Calculated properties

At the GGA-PBEsol level, Pt₄AgTiCu₄ [Pmmm] ((100) in-plane biaxial strain of -1.5%) shows a softest optical mode frequency at q = 0 (negative if unstable) of 45.98 cm⁻¹. According to PET-OMAD-S (machine-learned potential), Sc₂RuIn [P4/mmm] (at 3 GPa) has a softest optical mode frequency at q = 0 (negative if unstable) of 119.0 cm⁻¹. At the LDA level, In₂GaF₅ [I4mm] (+2% axial strain in the [110] direction) shows a softest optical mode frequency at q = 0 (negative if unstable) of 31.32 cm⁻¹. At the PET-OMat-S (machine-learned potential) level, GaAl3N2As2 [P3m1] (on the lattice of GaAl3N2P2) shows a softest optical mode frequency at q = 0 (negative if unstable) of 44.57 cm⁻¹. At the LDA level, ZrTiTe4 [C2/m] (at 3 GPa) shows a softest optical mode frequency at q = 0 (negative if unstable) of 80.36 cm⁻¹. At the r²SCAN level, BaLa₂O₂ [I4/mmm] shows a softest optical mode frequency at q = 0 (negative if unstable) of 20.32 cm⁻¹. According to GGA-PBEsol, anatase-type TaNO has a softest optical mode frequency at q = 0 (negative if unstable) of 99.31 cm⁻¹. According to r²SCAN, La₃AlO [Pm3̄m] has a softest optical mode frequency at q = 0 (negative if unstable) of 90.52 cm⁻¹. According to MACE-MPA-0 (machine-learned potential), TiNbC₂ [P6̄m2] has a softest optical mode frequency at q = 0 (negative if unstable) of 213.8 cm⁻¹. According to GGA-PBEsol, YMoB4 [P6/mmm] has a softest optical mode frequency at q = 0 (negative if unstable) of 178.0 cm⁻¹. According to MACE-MPA-0 (machine-learned potential), TaNb₃AsBi₃ [Pmm2] (-2.4% axial strain in the [010] direction) has a softest optical mode frequency at q = 0 (negative if unstable) of 26.32 cm⁻¹. When ZnCO3 (R-3c) is measured, the thermal conductivity is 3.47 W/(m K) (polycrystal, 308 K, Birch-type apparatus on machined disks) and the thermal conductivity is 3.31 W/(m K) (polycrystal, 99% dense, 308 K, measured on a machined disk). When unstrained ZnCO3 (R-3c) is measured, the thermal conductivity is 3.43 W/(m K) (polycrystal, 97% dense, 308 K, steady state). According to r²SCAN, smithsonite (ZnCO₃) ((112̄0) in-plane biaxial strain of -1%) has a softest optical mode frequency at q = 0 (negative if unstable) of 152.1 cm⁻¹, an isotropic average of the lattice thermal conductivity tensor at 300 K of 5.895 W/m·K, an in-plane (⊥ c) lattice thermal conductivity at 300 K of 5.800 W/m·K, a lattice thermal conductivity κL along c at 300 K of 6.085 W/m·K and an average lattice thermal conductivity of the isotopically pure crystal at 300 K of 5.990 W/m·K.